{"formula": "KSc2Ta3N6", "sg": "P-6m2, hexagonal", "xc": "r2SCAN", "ρ [g cm⁻³]": 8.98, "energy above the convex hull of competing phases [meV per atom]": 120, "cohesive energy E_c [eV/atom]": 6.62, "DOS at E_F [per eV per atom]": 0.33}
{"formula": "Zr30In4BCBi18", "sg": "P31m, trigonal", "xc": "r2SCAN", "ρ [g cm⁻³]": 9.50, "cohesive energy E_c [eV/atom]": 4.85, "DOS at E_F [per eV per atom]": 0.44}
{"formula": "La2Sc2SnSiO", "sg": "C2/m, monoclinic", "xc": "r2SCAN", "total magnetic moment per atom [μB per atom]": 0.24}
{"formula": "As2Se3", "sg": "R3c", "lab value": "As2Se3 (amorphous): density 4.55 g/cm³", "xc": "r2SCAN+D4", "ρ [g cm⁻³]": 4.41}
{"formula": "HfSiPO2N3", "sg": "P21/c, monoclinic", "xc": "r2SCAN", "modulus of rigidity (G) [GPa]": 99, "Young's modulus [GPa]": 252}
{"formula": "Hf6Nb2C7", "sg": "Fm-3m", "xc": "r2SCAN", "total magnetic moment per atom [μB per atom]": 0.00}
{"formula": "La3AlS6", "sg": "Cmc21, orthorhombic", "xc": "HSE06", "computed band gap [eV]": 3.10}
{"formula": "HgHf2Zr2N3", "sg": "P63/mmc, hexagonal", "xc": "r2SCAN", "total magnetic moment per atom [μB per atom]": 0.00}
{"formula": "CsTaO3", "sg": "P4mm, tetragonal", "xc": "r2SCAN+rVV10", "E_form [eV/atom]": -2.84}
{"formula": "ScPd2(103) surface", "sg": "I4/mmm, tetragonal", "xc": "r2SCAN", "WF [eV]": 4.08}
{"formula": "Zr4BN", "sg": "P4122, tetragonal", "xc": "r2SCAN", "volume per atom [Å³/atom]": 17.6}
{"formula": "Ta2Mo2O11", "sg": "R-3m, rhombohedral", "xc": "HSE06", "computed minimum vertical gap between the valence and conduction bands [eV]": 4.04, "computed band gap with SOC [eV]": 3.93}
{"formula": "C8H", "sg": "P-3m1, trigonal", "xc": "r2SCAN+rVV10", "volume per atom [Å³/atom]": 5.8}
{"formula": "RhCdIn", "sg": "Fddd", "xc": "r2SCAN", "modulus of rigidity (G) [GPa]": 31, "Young's modulus [GPa]": 84}
{"formula": "Ta2Co3Al", "sg": "R-3m", "xc": "r2SCAN", "modulus of rigidity (G) [GPa]": 104, "Young's modulus [GPa]": 266}
{"formula": "Eu2Si", "sg": "Pnma, orthorhombic", "lab value": "volume 30.87 Å³/atom (diffraction)", "xc": "r2SCAN", "volume per atom [Å³/atom]": 28.9}